Within HSEsol, cubic PTO is found to have a computed smallest direct gap of 2.721 eV.

tetragonal Cs2Pb2Cl3Br3 in P-4m2, no. 115 was studied in DFT (PBEsol), where its computed smallest direct gap equals 1.605 eV. In experiments on CsPbBr1.5Cl1.5 (alloy, Pnma), the band gap is 2.72 eV.

monoclinic Mg3CdO4 in Cm, no. 8 (pressure: 6 GPa) was studied in SevenNet-l3i5 (machine-learned potential), where its volume equals 12.1 Å³/atom.

Within PET-MAD-S 1.6 (machine-learned potential), tetragonal Ge5STe4 in I4/mmm, no. 139 is found to have a volume of 25.4 Å³/atom.

Within r2SCAN+rVV10, orthorhombic gold dioxide in Fmmm, no. 69 (-1.5% equibiaxial strain in (001)) is found to have a volume of 15.4 Å³/atom.

K2AgBi in Cmcm (+1.5% uniaxial strain along [100]) was studied in HSE06@PBE, where its computed smallest direct gap equals 1.436 eV.

Within LDA (VWN), cubic potassium cadmium fluoride in Pm-3m, no. 221 is found to have a computed band gap of 2.76 eV.

Within r2SCAN meta-GGA, cubic copper(I) sulfide in Pn-3m, no. 224 (+3% equibiaxial strain in (001)) is found to have a density of 4.479 g/cm³, a mean distance to the nearest neighbour of 2.128 Å, a shortest distance from S to its first shell of neighbours of 2.128 Å, a longest distance from S to its first shell of neighbours of 2.128 Å and a strain normal to the (001) plane of -5.934 %. In the lab, unstrained Cu2S (orthorhombic) shows a density of 5.6 g/cm³ (298 K).

tetragonal Zr2Al in I4/mcm, no. 140 (-0.5% equibiaxial strain in (001)) was studied in EAM (force field) (remark: doubtful: it relaxed to a cell whose proportions differ from the given one's by over 8%), where its energy relative to the unstrained cell equals 0.302 meV/atom and its mean in-plane stress, positive in tension equals -0.453 GPa.

Within PET-OMAD-S (machine-learned potential), tetragonal Pb2ZnS2Se in I-4m2, no. 119 is found to have a volume of 29.2 Å³/atom.

hexagonal Al2SeS in P-6m2, no. 187 was studied in DFT-LDA (remark: doubtful), where its electron effective mass equals 0.70 m_e.

tetragonal Zn4GeSiO8 in I-4, no. 82 was studied in DFT (PBE), where its electron effective mass equals 0.29 m_e.

tetragonal CaNbO2S in P4/mmm, no. 123 was studied in MACE-MPA-0 (machine-learned potential), where its volume equals 16.1 Å³/atom.

Within DFT-LDA, a 2D slab of TiSnTaS6 (remark: doubtful) is found to have a work function of 5.95 eV.

Within revPBE, β-NaFeO2-type zinc germanium nitride is found to have an energy relative to the Ima2 structure of -403.8 meV/atom.

A sheet of TiReS4 was studied in DFT (PBEsol), where its density of states within about 0.2 eV of the Fermi level equals 0.322 states/eV per atom.

orthorhombic WMoAsP in Pmm2, no. 25 (+1.5% axial strain in the [010] direction) was studied in optB88-vdW, where its density of states within about 0.4 eV of the Fermi level equals 0.478 states/eV per atom.

Within AM05, PtPdGeSi in P21/m (on the lattice of PtNiGeSi) is found to have a density of states within about 0.2 eV of the Fermi level of 0.234 states/eV per atom.

Within DFT (PBE), AgInS2 in I-42d (on the lattice of AgInSe2) is found to have a mean distance to the nearest neighbour of 2.626 Å and a mean distance from the S site to its 4 nearest neighbours of 2.661 Å.

Ti8Al4CN3 in P2/m (+2% biaxial strain in the (001) plane) was studied in DFT (PBEsol), where its computed band gap equals 0.00 eV.

monoclinic HfZr4V2N7 in Cm, no. 8 was studied in DFT (PBEsol), where its lattice constant a equals 10.37 Å, its lattice constant b equals 3.128 Å, its lattice constant c equals 9.419 Å, its density equals 8.124 g/cm³, its mean distance to the nearest neighbour equals 2.147 Å and its β of the conventional cell equals 96.11 °.

trigonal MgZn5O6 in P3m1, no. 156 (-2% equibiaxial strain in (0001)) was studied in rigid-ion Morse (force field), where its energy relative to the unstrained cell equals 5.685 meV/atom and its mean in-plane stress, positive in tension equals -4.014 GPa.

hexagonal W3ReSe8 in P-6m2, no. 187 (pressure: 3 GPa) was studied in PBE+D3(BJ), where its change in volume equals -4.926 %.

Within r2SCANh, monoclinic HfGe2SiO8 in Pm, no. 6 (-1.6% equibiaxial strain in (001)) (remark: doubtful: it includes the strain energy of another functional's geometry) is found to have an energy relative to the unstrained cell of 2.667 meV/atom.